At the DFT-r2SCAN level, YScCSe in P6₃mc shows a volume per atom of 18.3 Å3/atom.

At the DFT-PBEsol level, Ni₂Pd₂Au₃In₂ in P1 (P1 order) shows a volume per atom of 15.5 Å3/atom.

At the PET-OMat-S (machine-learned potential) level, RuCu₂Al₃ in P3̄m1 shows a volume per atom of 13.3 Å3/atom.

At the DFT-PBEsol level, Sr2BiSbO6 in C2/m shows a volume per atom of 14.7 Å3/atom.

According to DFT-r2SCAN, Lu₉ZnGa₂ in Cmmm has a volume per atom of 25.2 Å3/atom.

At the DFT-PBEsol level, NaCoRhF₆ in P312 shows a volume per atom of 13.1 Å3/atom.

According to DFT-PBEsol, Co4Pd3Ir in Immm has a volume per atom of 12.6 Å3/atom.

According to DFT-PBEsol, ilmenite cadmium titanate in R3̄ has a volume per atom of 11.8 Å3/atom. In experiments on CdTiO3 (R-3), the volume is 11.85 Å³/atom (diffraction).

According to SevenNet-l3i5 (machine-learned potential), Mn5Fe2Co3 in P4/mmm (+1% biaxial strain in the (100) plane) has a volume per atom of 10.5 Å3/atom.

At the DFT-r2SCAN level, Sn₄C₂TeSe in P6̄m2 shows a volume per atom of 20.3 Å3/atom.

At the PET-MAD-S 1.6 (machine-learned potential) level, V₃Ag in Pm3̄m (at 5 GPa) shows a volume per atom of 14.0 Å3/atom.

At the HSE06+D3 level, ScSeF in Pmmn shows a volume per atom of 20.8 Å3/atom.

At the SevenNet-l3i5 (machine-learned potential) level, La₃Ni₂N₆ in I4/mmm shows a volume per atom of 13.4 Å3/atom.

At the BEEF-vdW level, Mg₂ZnHgSe₄ in Cm (-1% uniaxial strain along [100]) shows a volume per atom of 27.3 Å3/atom.

According to DFT-r2SCAN, Sc₅P₄S in I4/mmm has a volume per atom of 18.6 Å3/atom.

According to r²SCAN0, Al4NP2As in Pmm2 has a volume per atom of 17.7 Å3/atom.

At the DFT-r2SCAN level, Li₂HPS₄ in P1 shows a volume per atom of 18.8 Å3/atom.

According to DFT-r2SCAN, Rh₂Cu₃Pt₃ in C222 has a volume per atom of 13.6 Å3/atom.

According to PET-OMat-S (machine-learned potential), rhombohedral potassium niobate has a volume per atom of 13.7 Å3/atom. Measurements on KNbO3 (P4mm) find a volume of 12.98 Å³/atom (diffraction).

According to SevenNet-l3i5 (machine-learned potential), double perovskite strontium copper tungstate has a volume per atom of 13.0 Å3/atom. As measured, Sr2CuWO6 (I4/m) has a volume of 12.40 Å³/atom (diffraction).

At the DFT-r2SCAN level, Cu₇S₅SeTe in R3m shows a volume per atom of 18.6 Å3/atom.

At the r²SCAN+rVV10 level, C₂₂H₁₄N₂ in P2₁/c (at 1 GPa) shows a volume per atom of 8.5 Å3/atom. Measurements on C22H14N2 (P21/c) at ambient pressure find a volume of 9.59 Å³/atom (293 K, diffraction).

At the PET-OMat-S (machine-learned potential) level, Ni₃In₄Sn in P4mm shows a volume per atom of 18.9 Å3/atom.

At the SCAN level, TaCu in Pm3̄m shows a volume per atom of 14.5 Å3/atom.